Simulation summary

With HSE06@PBE, we obtain for the Y$_{2}$O$_{3}$ (0001) surface (space group R$\bar{3}$c, No. 167) (12.7 Å thick film) a theoretical direct band gap of 3.824 eV. In experiments on bulk Y2O3 (Ia-3), the optical gap is 5.61 eV (polycrystal, Tauc analysis of the UV absorption edge). Calculations on a 2D sheet of ordered W$_{0.5}$Mo$_{0.5}$O$_{3}$ (space group Pm, No. 6) (number of layers: 1) with DFT-LDA (remark: doubtful) yield a conduction band minimum below the vacuum level of 7.84 eV.